Simulation summary

| crystal | space group | theory | V/N [Å³/atom] | experimental value |
|---|---|---|---|---|
| 3R-NbSe2 | R3m | r2SCAN+rVV10 | 22.6 | volume 21.62 Å³/atom (diffraction) |
| Fe5AlSi4 | P212121 | r²SCAN | 11.2 | - |
| Ruddlesden-Popper Ba₂ZrO₄ | I4/mmm | r2SCAN0 | 16.7 | volume 17.16 Å³/atom (diffraction) |
| Sr₃MgSe₄ | P4/mmm | r2SCAN+rVV10 | 28.2 | - |